## CO2-I
HLE17 results
calculated band gap: 8.46 eV

## KAlTe2 (P4_2/m), -3% biaxial strain parallel to (001)
r2SCAN meta-GGA results
calculated band gap: 2.16 eV

## B2 TiPd (Pm-3m), external pressure of 7.5 GPa
DFT-LDA results
calculated band gap: 0.00 eV

## WO2 (Pbcn), in the unit cell of TiO2
HSE06 hybrid DFT results
calculated band gap: 0.00 eV

## RuGe (P63/mmc), started as NiAs type
HSE06 hybrid DFT results
calculated band gap: 0.00 eV
experimental value: RuGe (B20 cubic, P213): band gap 0.15 eV (ceramic, electrical resistivity)

## CuNi2Se4 (C2/m)
DFT-LDA results
calculated band gap: 0.00 eV

## Hf2Ti2Hg2AlGa (Pmm2)
HSE06 hybrid DFT results
calculated band gap: 0.00 eV

## LaScAl2O6 (P4/mmm), +2.25% [100]/[001] shear strain
B3LYP results
calculated band gap: 3.73 eV

## Tl3CdBi (P2_1/m)
BEEF-vdW results
calculated band gap: 0.00 eV

## Ni6Mn5Fe (C2/m)
BEEF-vdW results
remark: doubtful
calculated band gap: 0.00 eV

## SnWO5 (C2), +3% uniaxial strain parallel to [010]
M06-2X results
calculated band gap: 7.05 eV

## AuCd-type MoPt, -1% uniaxial strain parallel to [100]
MS0 results
calculated band gap: 0.00 eV

## Ba2SrCaSe3S (C2/m), C2/m order with 42% unlike pairs
TPSSh results
calculated band gap: 2.66 eV

## HfZr3Si8 (P-1)
DFT-LDA results
calculated band gap: 0.00 eV

## half-Heusler TiPtGe (F-43m)
TASK results
calculated band gap: 1.19 eV

## Sr3Mg2P4 (C2/m), +1% biaxial strain parallel to (100)
vdW-DF-cx results
calculated band gap: 0.00 eV